formula, space group, system, functional, computed band-gap energy [eV], measured
1T-HfS2, P-3m1, +0.75% shear strain between [1-100] and [0001], HSE06@PBE, 1.73, "unstrained HfS2 (1T octahedral layered, P-3m1): band gap = 1.96 eV"
AlSc5N6, P31m, -, HSE03, 1.61, -